| compound | space group | system | method | remark | mean atomic volume [Å³/atom] | expt. |
|---|---|---|---|---|---|---|
| tetragonal ordered AgBr0.2I0.8 | I4/mmm, tetragonal | - | CHGNet 0.3.0+D3(BJ) (machine-learned potential) | - | 26.8 | - |
| rhombohedral Ru2Pt3 | R-3m, rhombohedral | +1.6% (0001) biaxial strain | BEEF-vdW | - | 15.4 | - |
| monoclinic ScCuAl2 | C2/m, monoclinic | - | optPBE-vdW | - | 16.6 | - |
| tetragonal Ni5SnSb | P4/mmm, tetragonal | - | DFT (LDA) | - | 13.3 | - |
| YScAl4 | F-43m | - | HISS | - | 19.1 | - |
| cubic ZrRuS | F-43m, cubic | - | DFT (PBEsol) | - | 17.1 | - |
| Li3AuCl4 | R3m | - | PET-OMat-S (machine-learned potential) | - | 22.3 | - |
| tetragonal SrSn2S3 | I4/mmm, tetragonal | - | DFT (LDA) | - | 24.1 | - |
| YMoB4 | P6/mmm | - | DFT (PBEsol) | - | 9.9 | YMoB4 (Pbam): volume 10.51 Å³/atom (diffraction) |
| monoclinic ordered Hf0.5Ti0.5Te3 | Pm, monoclinic | - | r2SCAN+D3(BJ) | - | 28.1 | - |
| rhombohedral NbAgCo3Ni | R3m, rhombohedral | - | DFT (r2SCAN) | - | 12.8 | - |
| monoclinic Ga2AlB2P5 | Cm, monoclinic | - | DFT (PBEsol) | - | 16.3 | - |
| zinc-blende ZnSe | - | - | DFT (r2SCAN) | - | 22.7 | volume 22.55 Å³/atom (diffraction) |
| AlSn3Cu2 | Fmm2 | -2.4% uniaxial strain along [010] | DFT (r2SCAN) | - | 18.9 | - |
| tetragonal CdIn2O4 | P-42m, tetragonal | - | SevenNet-l3i5 (machine-learned potential) | - | 18.2 | CdIn2O4 (Fd-3m): volume 13.75 Å³/atom (diffraction) |
| tetragonal AgCd2BO4 | I-42m, tetragonal | - | DFT (PBEsol) | - | 12.3 | - |
| Ag2CdSe4 | I41/a | at 2 GPa | HSEsol | doubtful: the cell's symmetry or starting geometry may have kept it from a lower structure | 21.5 | - |
| trigonal LaAuZnSb2 | P3m1, trigonal | - | r2SCAN0 | - | 27.6 | - |
| Sc2PdAu | P4/mmm | - | DFT (r2SCAN) | - | 18.6 | - |
| trigonal HgZn2SSe2 | P3m1, trigonal | - | DFT (r2SCAN) | - | 23.7 | - |
| tetragonal MoRh3Ga2 | P4/mmm, tetragonal | - | DFT (PBEsol) | - | 13.7 | - |
| 4H-Ge | P63/mmc, hexagonal | +3.6% (11-20) biaxial strain | GFN1-xTB (tight binding) | - | 25.6 | unstrained Ge (Fd-3m): volume 22.64 Å³/atom (298 K, diffraction) |
| double perovskite Ba2LuSbO6 | - | - | r2SCAN-L | - | 14.7 | - |
| Zr2TiPt | P4/mmm | - | EAM (force field) | - | 19.9 | - |
| orthorhombic Be2PN3 | Cmc21, orthorhombic | - | DFT (r2SCAN) | - | 7.8 | - |
| AsOF | P-1 | - | r2SCAN+D3(BJ) | doubtful | 15.5 | - |
| BaZnO2 | Cmcm | - | rigid-ion Morse (force field) | - | 15.5 | BaZnO2 (P3121): volume 17.00 Å³/atom (diffraction) |
| full-Heusler NbNi2Ga | - | - | DFT (PBEsol) | - | 12.9 | - |
| cubic Au3In | Pm-3m, cubic | - | DFT (PBEsol) | - | 17.9 | Au3In (Pmmn): volume 17.98 Å³/atom (diffraction) |
| monoclinic ordered Ga0.5Al0.5P | C2/m, monoclinic | - | GFN1-xTB (tight binding) | - | 23.1 | - |
| Ga4N2PAs | Pmm2 | - | DFT (PBEsol) | - | 15.9 | - |
| trigonal InSbSSe2 | P3m1, trigonal | - | DFT (LDA) | - | 24.1 | - |